crystal & space group & system & experimental value & method & compression modulus [GPa] \\
\hline
In2GaAlO4 & P-3m1 & - & - & DFT (PBEsol) & 153 \\
NaAgH2O2 & P2_12_12, orthorhombic & - & - & DFT (PBEsol) & 26 \\
SnHg2Se2Te & Immm, orthorhombic & - & - & MACE-MPA-0 (machine-learned potential) & 48 \\
InGaAlP3 & P3m1, trigonal & on the lattice of InGaAlAs3 & - & PET-OMat-S (machine-learned potential) & 38 \\
MgAgP & Pnma, orthorhombic & - & - & MACE-MPA-0 (machine-learned potential) & 77 \\
Sn5Ge4Si & R3m, rhombohedral & - & - & SevenNet-l3i5 (machine-learned potential) & 48 \\
hexagonal tantalum diboride & - & - & bulk modulus = 336.3 GPa (AlB2-type hexagonal, powder, equation of state from high-pressure X-ray diffraction) & DFT (r2SCAN) & 316 \\
CaMgGe & F-43m & - & - & SevenNet-l3i5 (machine-learned potential) & 48 \\
Sn5Ge4Pb & R3m, rhombohedral & - & - & GFN1-xTB (tight binding) & 54 \\
cubic perovskite STO & - & - & bulk modulus = 179 GPa & PW91 & 173 \\
Ga4P3As & Cm, monoclinic & - & - & SevenNet-0 (machine-learned potential) & 71 \\
WSSe & P-6m2, hexagonal & - & - & GFN1-xTB (tight binding) & 59 \\
thallium(I) iodide (TlI) & Fm-3m, cubic & - & TlI (Cmcm): bulk modulus = 17.1 GPa & DFT (PBEsol) & 18 \\
half-Heusler TiNiSi & - & - & - & DFT (PBE) & 156 \\
AgBr & Fm-3m & on the lattice of AgCl & unstrained AgBr (rock salt, Fm-3m): bulk modulus = 40.6 GPa (298 K, adiabatic, ultrasonic pulse) & PBE+D3 & 83 \\
ZrLi & Pm-3m, cubic & on the lattice of ZrRu & - & MACE-MPA-0 (machine-learned potential) & 64 \\